When ScPb2NbO6 (space group Amm2) (+2% biaxial strain in the (001) plane, other dimensions held) is calculated with PBE0, the calculated min. direct gap is 4.577 eV. When unstrained ScPb2NbO6 (alloy, Pm-3m) is measured, the band gap is 3.2 eV (optical absorption edge). We ran DFT (PBEsol) on KBiO2 (space group R-3m) and found that its calculated min. direct gap is 1.647 eV. When rhombohedral BaTiO3 (space group R3m) (+2% biaxial strain in the (0001) plane) is calculated with GW (G₀W₀@PBEsol), the calculated min. direct gap is 4.912 eV. Experimentally, unstrained BaTiO3 (P4mm) has a smallest direct gap of 3.05 eV (298 K, optical absorption). When a two-dimensional crystal of MoSe2 (+2.4% uniaxial strain in its plane, at right angles to a shortest lattice vector, other dimensions held) is calculated with GFN1-xTB (tight binding), the calculated min. direct gap is 1.175 eV. When Sc2GaAlN4 (space group P3m1) is calculated with DFT (PBE), the calculated min. direct gap is 2.868 eV. We ran GW (G₀W₀@PBEsol) on cuprite Cu2O (+4.5% shear strain between [001] and [110]) and found that its calculated min. direct gap is 1.224 eV. Measurements on unstrained Cu2O (Pn-3m) find a band gap of 2.16 eV. When ordered Cs0.5Na0.5Cl (space group R-3m) (+3% biaxial strain in the (0001) plane) is calculated with GW (G₀W₀@PBE), the calculated min. direct gap is 7.087 eV. We ran PBE+D3 on PbSnP2 (space group R3m) and found that its calculated min. direct gap is 0.593 eV. We ran hybrid DFT (HSE06) on HgF (space group I4/mmm) and found that its calculated min. direct gap is 3.473 eV. We ran DFT (LDA) on polar orthorhombic ZrO2 (+2% biaxial strain in the (100) plane, other dimensions held) and found that its calculated min. direct gap is 3.814 eV. In the lab, unstrained ZrO2 (monoclinic, P21/c) shows a smallest direct gap of 5.3 eV (electron energy loss spectroscopy). When YScAlN3 (space group P3m1) is calculated with LAK, the calculated min. direct gap is 2.191 eV. When AlBN2 (space group Pmm2) (at 1.5 GPa) is calculated with PBE0, the calculated min. direct gap is 5.061 eV.